First-principles data

When K$_{2}$PtAs$_{2}$ (Cmcm) is calculated with r²SCAN, the ΔH$_{f}$ is -0.62 eV/atom. We ran r²SCAN on chalcopyrite AgTlSe$_{2}$ (I-42d) ((100) plane strained biaxially by -2.25%) and found that its minimum optical phonon frequency ω$_{min}$ at the Γ point (imaginary modes negative) is 19.81 cm⁻¹. We ran HSE06 on Zn$_{2}$SiO$_{4}$ (Cmmm) and found that its ΔH$_{f}$ is -1.94 eV/atom. Measurements on Zn2SiO4 (R-3) find a formation enthalpy of -1636.7 kJ/mol (298 K). We ran r2SCAN+rVV10 on Nb$_{10}$FeRe (I4/mmm) and found that its volume per atom is 17.0 Å^3/atom. We ran DD-r2SCANH on β-TaNO (+2% biaxial strain in (001), no Poisson relaxation) and found that its computed direct gap E$_{g}$,dir is 3.401 eV. When unstrained TaNO (P21/c) is measured, the smallest direct gap is 2.67 eV (powder, optical). We ran r²SCAN on TiO2 (I4/mmm) (remark: without LO-TO splitting) and found that its highest phonon wavenumber at q = 0 (without LO–TO splitting) is 1007 cm⁻¹. Experimentally, TiO2 (rutile, P42/mnm) has a highest zone-centre phonon of 826 cm⁻¹ (B2g, highest Raman-active mode). When NbRuIrCo (Pmmm) ((001) plane strained biaxially by +0.8%) is calculated with HSE06, the volume per atom is 13.7 Å^3/atom. When Zn$_{4}$SSe$_{2}$Te (Amm2) is calculated with PBEsol, the average electron effective mass is 0.10 m0.